Calculated properties

Calculations on zinc-blende CSn [F-43m, no. 216] with DFT-PBE (remark: without LO-TO splitting) yield an ω_max(Γ) of 536 cm⁻¹. Calculations on rhombohedral PbSnTe2 [R-3m, no. 166] with DFT-PBE (remark: without LO-TO splitting) yield an ω_max(Γ) of 104 cm⁻¹. In the lab, Pb0.5Sn0.5Te (alloy, cubic rocksalt, Fm-3m) shows a highest zone-centre phonon of 41.13 cm⁻¹ (300 K, inelastic neutron scattering). With MACE-MPA-0 (machine-learned potential), we obtain for rhombohedral Ag2Sn2SrZr [R3m, no. 160] (remark: without LO-TO splitting) an ω_max(Γ) of 160 cm⁻¹. With PET-OMat-S (machine-learned potential), we obtain for monoclinic GeSiTi2 [P2/m, no. 10] (remark: without LO-TO splitting) an ω_max(Γ) of 354 cm⁻¹. Calculations on tetragonal Al2AsP [P-4m2, no. 115] (+1.8% [100]/[001] shear strain) with DFT-PBEsol (remark: without LO-TO splitting) yield an ω_max(Γ) of 414 cm⁻¹. With SevenNet-0 (machine-learned potential), we obtain for tetragonal Cu2HgO4 [I41/amd, no. 141] (remark: without LO-TO splitting) an ω_max(Γ) of 515 cm⁻¹. With SevenNet-l3i5 (machine-learned potential), we obtain for wurtzite GaSb ([11-20] axis strained uniaxially by -2.4%) (remark: without LO-TO splitting) an ω_max(Γ) of 178 cm⁻¹. Experimentally, unstrained GaSb (zinc blende, F-43m) has a highest zone-centre phonon of 225.6 cm⁻¹ (Raman scattering). Calculations on tetragonal MoO6W [P4mm, no. 99] with PET-OMAD-S (machine-learned potential) (remark: without LO-TO splitting) yield an ω_max(Γ) of 997 cm⁻¹.